Calculated properties

crystal; symmetry; system; experimental value; functional; remark; result
Ca3YAl8; No. 156; neutral aluminum antisite on the calcium site (Al(Ca)) (next to 12 Al, 1 Ca and 3 Y), relative to the pure elements, supercell of 36 atoms; -; r2SCAN-L; doubtful: it includes the strain energy of another functional's geometry; E_f 1.59 eV
YbNiAl; No. 189; (10-10) surface plane, film thickness 11.4 Å; -; DFT-r2SCAN; -; "⟨d_NN⟩ 2.612 Å; vertical distance between the film's topmost and bottommost nuclei 10.77 Å; minimum nearest-neighbour distance 2.461 Å"
Al5S8; No. 216; phosphorus on the sulfur site (P(S)) (3-fold site), 1/32 substitution; -; DFT-PBEsol; -; ΔE_sub 0.60 eV
AuCu5Sn6; P-31m; (11-20) surface, 7.2 Å film; -; DFT-PBEsol; -; mean density of states in a window of roughly ±0.2 eV centred on E_F 0.519 states/eV per atom
ordered In0.625Ga0.375Te0.5Se0.5; No. 8; neutral indium monovacancy (V(In)) (site 5 of 5), relative to the pure elements, supercell of 48 atoms; -; DFT (LDA); doubtful: it includes the strain energy of another functional's geometry; E_f 3.24 eV
Ta3Al2C; No. 213; boron on the carbon site (B(C)), 1/4 substitution; -; WC; doubtful: it includes the strain energy of another functional's geometry; ΔE_sub 0.59 eV
Na2ZnGe2Se6; No. 69; cadmium on the zinc site (Cd(Zn)), 1/4 substitution; undoped Na2ZnGe2Se6 (tetragonal): band gap 2.36 eV; HSE12; -; "calculated max. energy gap near E_F 2.766 eV; calculated energy separation between the highest filled and lowest empty states 2.766 eV"
Pb2FeTaO6; No. 87; (100) surface plane, film thickness 5.6 Å; -; DFT-r2SCAN; not the ground state; total magnetic moment per atom 0.50 μ_B/atom
Ag3PTe4; No. 31; (100) surface plane, film thickness 8.7 Å; -; HISS; -; ionization potential 5.02 eV
Y2ZrInO; No. 123; neutral zirconium antisite on the yttrium site (Zr(Y)), relative to the pure elements, supercell of 30 atoms; -; PET-OMat-S (machine-learned potential); -; E_f 0.52 eV
Ga4SiO8; No. 12; (110) surface plane, film thickness 8.5 Å; -; DFT-HSE06; -; γ_surf 1.24 J m-2
CuCdAlS3; No. 8; (010) surface plane, film thickness 3.8 Å; -; DFT-HSE06; -; calculated bandgap 2.98 eV
LaBiO2Te; Fmm2; -; -; DFT-PBEsol; -; "Hill shear modulus 34.96 GPa; isotropic Young's modulus in the Voigt–Reuss–Hill (VRH) scheme 90.61 GPa; polycrystalline Poisson's ratio ν (Hill average) 0.296; polycrystalline P-wave velocity 3.842 km/s; polycrystalline shear wave velocity 2.069 km/s; Debye temperature from elastic wave velocities 250.7 K"
Nb4FeP; No. 124; neutral niobium antisite on the iron site (Nb(Fe)), cell size N_atoms = 24; -; DFT-HSE06; -; mean density of states in a window of roughly ±0.4 eV centred on E_F 0.699 states/eV per atom
CaBiO2Cl; P21/m; (010) surface, 8.2 Å film; -; DFT-HSE06; -; γ_surf 0.51 J m-2
AuTe2Br; P1; -; -; r2SCAN+D3(BJ); -; volume per atom 29.9 Å3/atom
AlIn7; P-6m2; -; -; DFT-HSE06; doubtful: it includes the strain energy of another functional's geometry; formation energy from the elements 0.08 eV per atom
ordered In0.5Al2.5PBi2; No. 1; -; -; DFT-PBEsol; -; calculated bandgap 0.00 eV
Pb5CdSe3Te3; No. 1; neutral tellurium antisite on the lead site (Te(Pb)) (next to 5 Se and 1 Te), cell size N_atoms = 24; -; DFT-HSE06; -; "calculated max. energy gap near E_F 0.932 eV; calculated energy separation between the highest filled and lowest empty states 0.932 eV"
Y6PtZn5; No. 65; -; -; r2SCAN+SOC; doubtful: it includes the strain energy of another functional's geometry; formation energy from the elements -0.56 eV per atom
TlCdZrF7; No. 63; neutral fluorine monovacancy (V(F)) (site 4 of 4), cell size N_atoms = 40; -; DFT-PBEsol; -; total magnetization of the cell 1 Bohr magnetons
BaBi4O6Br2; I4/mmm; Cl substituting for O (next to 2 Bi), 1 in 12; -; PBEsol+D3(BJ); doubtful; mean density of states in a window of roughly ±0.4 eV centred on E_F 0.083 states/eV per atom
Pt2CuAl; P4/mmm; Li substituting for Cu, 1 in 8; -; DFT-PBEsol; -; "length of lattice vector a 3.952 Å; c-axis lattice parameter 3.480 Å; avg. dopant–NN distance (12 neighbors) 2.682 Å; relative change in volume per atom -0.180 %"
Ga2AlN3; No. 20; (110) surface plane, film thickness 8.5 Å; -; DFT-PBEsol; -; ionization potential 5.78 eV
NbS2; R-3m; sheet, 2 layers; -; DFT (LDA); -; workfunction 5.58 eV
Hf3S4SeTe; No. 8; freestanding sheet, 1-layer-thick film; -; r2SCAN+D3(BJ)-ATM; -; ionization potential 5.35 eV
ordered AlP0.125As0.75Sb0.125; No. 25; silicon on the phosphorus site (Si(P)), 1/4 substitution; -; DFT-PBEsol; -; "calculated max. energy gap near E_F 0.749 eV; calculated energy separation between the highest filled and lowest empty states 0.000 eV"
PbClI; No. 156; -; -; MS0; -; calculated bandgap 2.95 eV
CoNi3Al4; No. 47; -; -; DFT-HSE06; -; mean density of states in a window of roughly ±0.4 eV centred on E_F 0.282 states/eV per atom
Ba3HfSn2O9; No. 164; -; -; SevenNet-0+D3(BJ) (machine-learned potential); -; bulk modulus 148 GPa
LaScO3; No. 187; (11-20) surface plane, film thickness 8.9 Å; bulk LaScO3 (Pnma): band gap 6.0 eV (onset of optical conductivity); HISS; -; calculated bandgap 2.11 eV
Sc4Au2AgGa; No. 166; neutral gallium antisite on the silver site (Ga(Ag)), cell size N_atoms = 32; -; DFT-PBEsol; -; mean density of states in a window of roughly ±0.4 eV centred on E_F 0.875 states/eV per atom